Computed values

Within RPA@r2SCAN, HfTiS3Se in Cm, No. 8 is found to have an enthalpy of formation of -1.56 eV per atom.

In4Al2NAs5 in P3m1, No. 156 ((0001)-plane biaxial strain: -3%) was studied in PET-OMat-S (machine-learned potential), where its volume equals 24.0 Å³/atom.

As measured, C4H6N6O3 (C2/c) at ambient pressure has a volume of 9.76 Å³/atom (100 K, diffraction). C4H6N6O3 in C2/c, No. 15 (at a pressure of 1 GPa) was studied in r2SCAN+D3(BJ), where its volume equals 8.8 Å³/atom.

Sn2SSe in R3m (on the lattice of Ge2SSe) was studied in HISS+SOC, where its computed VBM–CBM gap equals 0.00 eV.